First-principles data

We ran PBEsol on Mo2W (P-3m1) and found that its near-Fermi-level density of states (DOS, window half-width ≈ 0.2 eV) is 0.561 states/eV per atom and its average vF is 7.580 10⁵ m/s.

When SSe2Zn3 (Cmc21) (-1.5% (100) biaxial strain) is calculated with r2SCAN, the longest S bond length in the first coordination shell is 2.329 Å and the out-of-plane strain normal to (100) is 1.277 %.

When L11 PtCu (R-3m) (at 9 GPa) is calculated with MEAM (force field), the volume per atom is 13.2 A^3/atom.

We ran PBE on a 2D sheet of NiSe and found that its a-axis length is 3.890 Å, its mean nearest-neighbour distance is 2.339 Å, its out-of-plane distance between the outermost atoms is 2.600 Å, its minimum distance from Ni to its nearest neighbors is 2.339 Å and its longest Ni bond length in the first coordination shell is 2.339 Å.

We ran WC on FLi2 (P-3m1) and found that its near-Fermi-level density of states (DOS, window half-width ≈ 0.2 eV) is 0.137 states/eV per atom.

When rutile O2V is calculated with PBEsol, the volume per atom is 9.6 A^3/atom. Measurements on it find a volume of 9.77 Å³/atom (diffraction).

We ran PBEsol on CHfNV (R3m) (-1% (0001) biaxial strain) and found that its a-axis length is 3.045 Å, its c-axis lattice parameter is 15.03 Å, its crystallographic density Dx is 10.54 g/cm3, its mean nearest-neighbour distance is 2.125 Å, its minimum distance from Hf to its nearest neighbors is 2.210 Å and its longest Hf bond length in the first coordination shell is 2.217 Å.

We ran PET-OMat-S (machine-learned potential) on CoNi7Si3Ge (Pm) and found that its min. optical phonon freq. at Γ (imag. as negative) is 103.9 cm^-1.